monoclinic CaGe$_{2}$O$_{5}$ was studied in DFT (r2SCAN), where its calculated lowest direct bandgap equals 3.49 eV.
Experiment gives TaSbO4 (stibiotantalite, Pna21) a density of 7.53 g/cm³ (calculated from X-ray cell). Experiment gives TaSbO4 (Pna21) a band gap of 3.7 eV (powder, diffuse reflectance). Within hybrid DFT (HSE06), monoclinic TaSbO$_{4}$ (space group C2/c, #15) is found to have a calculated lowest direct bandgap of 3.46 eV, a mass density of 7.41 g/cm3 and an energy relative to the most stable decomposition products of -21 meV atom⁻¹.